Calculations on Y₂FeIr₄P₃ (No. 115) with DFT (r2SCAN) yield a shear modulus of 88.9 GPa, a tensile modulus of 233 GPa, a Poisson ratio (ν) of 0.31, a mass per unit volume of 11.3 g/cm³, an incompressibility K of 203 GPa and a universal elastic anisotropy (AU) of 0.06. Calculations on Na₂In₂GeSe₆ (No. 9) with r²SCAN+rVV10 yield a shear modulus of 9.2 GPa, a tensile modulus of 24.3 GPa, a Poisson ratio (ν) of 0.32, a mass per unit volume of 4.37 g/cm³, an incompressibility K of 21.3 GPa and a universal elastic anisotropy (AU) of 1.2. As measured, it has a density of 4.38 g/cm³ (monoclinic, calculated from X-ray cell). With DFT (r2SCAN), we obtain for LaMg5Ag2 (Immm) a shear modulus of 18.4 GPa, a tensile modulus of 49.2 GPa, a Poisson ratio (ν) of 0.33, a mass per unit volume of 4.19 g/cm³, an incompressibility K of 48.9 GPa and a universal elastic anisotropy (AU) of 3.1. Calculations on CrZrSe3 (R-3) with DFT (r2SCAN) yield a shear modulus of 38.2 GPa, a tensile modulus of 97.2 GPa, a Poisson ratio (ν) of 0.27, a mass per unit volume of 5.58 g/cm³, an incompressibility K of 71.4 GPa and a universal elastic anisotropy (AU) of 0.26. With DFT (r2SCAN), we obtain for Sr₄GeP (No. 123) a shear modulus of 19.8 GPa, a tensile modulus of 49.8 GPa, a Poisson ratio (ν) of 0.26, a mass per unit volume of 3.65 g/cm³, an incompressibility K of 34.1 GPa and a universal elastic anisotropy (AU) of 1.2. Calculations on GdCoC (P42/mmc) with DFT (r2SCAN) yield a shear modulus of 55.1 GPa, a tensile modulus of 145 GPa, a Poisson ratio (ν) of 0.31, a mass per unit volume of 8.06 g/cm³, an incompressibility K of 128 GPa and a universal elastic anisotropy (AU) of 2.0. With DFT (r2SCAN), we obtain for MgCo4Ga3 (R-3m) a shear modulus of 93.0 GPa, a tensile modulus of 226 GPa, a Poisson ratio (ν) of 0.22, a mass per unit volume of 8.05 g/cm³, an incompressibility K of 133 GPa and a universal elastic anisotropy (AU) of 0.37. Calculations on Ag₂CuZnF₆ (No. 14) with DFT (r2SCAN) yield a shear modulus of 22.7 GPa, a tensile modulus of 62.3 GPa, a Poisson ratio (ν) of 0.37, a mass per unit volume of 6.12 g/cm³, an incompressibility K of 79.5 GPa and a universal elastic anisotropy (AU) of 0.30. Calculations on Ba2TeSe5 (Cm) with r²SCAN+rVV10 yield a shear modulus of 20.5 GPa, a tensile modulus of 51.0 GPa, a Poisson ratio (ν) of 0.25, a mass per unit volume of 5.37 g/cm³, an incompressibility K of 32.5 GPa and a universal elastic anisotropy (AU) of 0.93. With DFT (r2SCAN), we obtain for Ca₅Cu₂In (No. 140) a shear modulus of 16.0 GPa, a tensile modulus of 41.4 GPa, a Poisson ratio (ν) of 0.29, a mass per unit volume of 3.20 g/cm³, an incompressibility K of 33.0 GPa and a universal elastic anisotropy (AU) of 0.56. With r²SCAN+U, we obtain for BaFe₂(PO₄)₂ (No. 1) a shear modulus of 41.7 GPa, a tensile modulus of 106 GPa, a Poisson ratio (ν) of 0.27, a mass per unit volume of 4.51 g/cm³, an incompressibility K of 65.7 GPa and a universal elastic anisotropy (AU) of 0.94. Calculations on HfRuIrIn (No. 216) with DFT (r2SCAN) yield a shear modulus of 112 GPa, a tensile modulus of 285 GPa, a Poisson ratio (ν) of 0.28, a mass per unit volume of 14.6 g/cm³, an incompressibility K of 215 GPa and a universal elastic anisotropy (AU) of 0.09. Calculations on Ba₈Pt₃S (No. 166) with r²SCAN+rVV10 yield a shear modulus of 6.3 GPa, a tensile modulus of 16.9 GPa, a Poisson ratio (ν) of 0.33, a mass per unit volume of 5.26 g/cm³, an incompressibility K of 16.0 GPa and a universal elastic anisotropy (AU) of 2.2. Calculations on Ca₂NiPtSn₄ (No. 38) with DFT (r2SCAN) yield a shear modulus of 29.7 GPa, a tensile modulus of 77.8 GPa, a Poisson ratio (ν) of 0.31, a mass per unit volume of 7.47 g/cm³, an incompressibility K of 65.1 GPa and a universal elastic anisotropy (AU) of 1.0. With DFT (r2SCAN), we obtain for LaScTeO₆ (No. 163) a shear modulus of 55.9 GPa, a tensile modulus of 147 GPa, a Poisson ratio (ν) of 0.32, a mass per unit volume of 5.33 g/cm³, an incompressibility K of 129 GPa and a universal elastic anisotropy (AU) of 0.71. Calculations on ErNiGa₄ (No. 63) with DFT (r2SCAN) yield a shear modulus of 53.3 GPa, a tensile modulus of 136 GPa, a Poisson ratio (ν) of 0.28, a mass per unit volume of 8.46 g/cm³, an incompressibility K of 101 GPa and a universal elastic anisotropy (AU) of 0.34. Calculations on MgPdPt₄As (No. 123) with DFT (r2SCAN) yield a shear modulus of 72.8 GPa, a tensile modulus of 194 GPa, a Poisson ratio (ν) of 0.33, a mass per unit volume of 14.8 g/cm³, an incompressibility K of 191 GPa and a universal elastic anisotropy (AU) of 0.44. Calculations on TlCdClF₂ (No. 99) with r²SCAN+rVV10 yield a shear modulus of 14.2 GPa, a tensile modulus of 38.8 GPa, a Poisson ratio (ν) of 0.37, a mass per unit volume of 6.27 g/cm³, an incompressibility K of 47.5 GPa and a universal elastic anisotropy (AU) of 2.7. Calculations on Mg₃CoRh₂Sn₃ (No. 189) with DFT (r2SCAN) yield a shear modulus of 46.0 GPa, a tensile modulus of 120 GPa, a Poisson ratio (ν) of 0.31, a mass per unit volume of 7.33 g/cm³, an incompressibility K of 100 GPa and a universal elastic anisotropy (AU) of 0.21. Calculations on Y₆RuZn₅ (No. 65) with DFT (r2SCAN) yield a shear modulus of 38.0 GPa, a tensile modulus of 96.9 GPa, a Poisson ratio (ν) of 0.28, a mass per unit volume of 6.04 g/cm³, an incompressibility K of 71.9 GPa and a universal elastic anisotropy (AU) of 0.34. With DFT (r2SCAN), we obtain for TiAu₄ (No. 87) a shear modulus of 43.8 GPa, a tensile modulus of 120 GPa, a Poisson ratio (ν) of 0.37, a mass per unit volume of 16.3 g/cm³, an incompressibility K of 158 GPa and a universal elastic anisotropy (AU) of 0.92. Calculations on Ti₄Co₃Ir (No. 166) with DFT (r2SCAN) yield a shear modulus of 90.5 GPa, a tensile modulus of 233 GPa, a Poisson ratio (ν) of 0.29, a mass per unit volume of 8.43 g/cm³, an incompressibility K of 181 GPa and a universal elastic anisotropy (AU) of 0.01. Calculations on La₂AsP (No. 123) with r²SCAN+rVV10 yield a shear modulus of 46.6 GPa, a tensile modulus of 116 GPa, a Poisson ratio (ν) of 0.24, a mass per unit volume of 5.57 g/cm³, an incompressibility K of 74.8 GPa and a universal elastic anisotropy (AU) of 0.70. Calculations on Gd (No. 225) with DFT (r2SCAN) yield a shear modulus of 18.5 GPa, a tensile modulus of 47.0 GPa, a Poisson ratio (ν) of 0.27, a mass per unit volume of 7.50 g/cm³, an incompressibility K of 34.0 GPa and a universal elastic anisotropy (AU) of 2.4. In the lab, Gd (P63/mmc) shows a Young's modulus of 56 GPa and a Poisson's ratio of 0.259 (polycrystal, 295 K). In the lab, Gd (hcp, P63/mmc) shows a shear modulus of 22.36 GPa and a density of 7.901 g/cm³ (297 K). In the lab, Gd (α, close-packed hexagonal, P63/mmc) shows a bulk modulus of 37.9 GPa (300 K).